Calculated properties

When ordered CaTe0.5Se0.5 in P4/mmm, no. 123 is calculated with GW (G0W0@PBE), the calculated band gap is 3.0 eV.

We ran PBE on Pt3Cu in P-6m2 and found that its calculated band gap is 0.0 eV.

We ran PBE0 on K2NiF4-type distrontium titanate (uniaxial strain ∥ [001]: -0.5%) and found that its calculated band gap is 4.2 eV. Measurements on unstrained Sr2TiO4 (K2MgF4-type layered perovskite, I4/mmm) find a band gap of 3.46 eV (powder, diffuse reflectance spectroscopy).

When rock-salt lithium iodide ((001)-plane biaxial strain: +1.5%, cell clamped out of plane) is calculated with GW (G0W0@PBE), the calculated band gap is 5.9 eV. Measurements on unstrained LiI (Fm-3m) find a band gap of 5.9 eV.

We ran LDA on CuMo3 in Pm-3m, no. 221 and found that its calculated band gap is 0.0 eV.

We ran WC on rock-salt sodium bromide (biaxial ε_∥ = -1%, (110) plane) and found that its calculated band gap is 4.1 eV. In the lab, unstrained NaBr (NaCl structure, Fm-3m) shows a band gap of 7.5 eV (approximate value).

When Al3PAs2 in P3m1, no. 156 (biaxial ε_∥ = +1%, (10-10) plane) is calculated with LDA, the calculated band gap is 1.2 eV.

We ran HSE06@PBE on ordered ZnS0.5Te0.5 in R3m, no. 160 (uniaxial ε_[0001] = -1.5%, ε_⊥ = 0) and found that its calculated band gap is 1.2 eV. Measurements on unstrained ZnS0.5Te0.5 (alloy) find a band gap of 2.36 eV.

We ran HSE06@PBE on magnesite (magnesium carbonate) in R-3c, no. 167 and found that its calculated band gap is 7.2 eV.

When rock-salt calcium monotelluride in Fm-3m, no. 225 is calculated with PBE+D3, the calculated band gap is 1.5 eV. Experiment gives it an optical gap of 4.1 eV.

When carbon (C) in Fd-3m, no. 227 (external pressure of 4 GPa) is calculated with PBE0@PBE, the calculated band gap is 5.9 eV. As measured, C (diamond, Fd-3m) at ambient pressure has a band gap of 5.5 eV.

When c-boron nitride (biaxial ε_∥ = -1%, (001) plane) is calculated with GW (G0W0@PBE), the calculated band gap is 5.9 eV. Measurements on unstrained BN (zincblende, F-43m) find a band gap of 6.4 eV (300 K, indirect).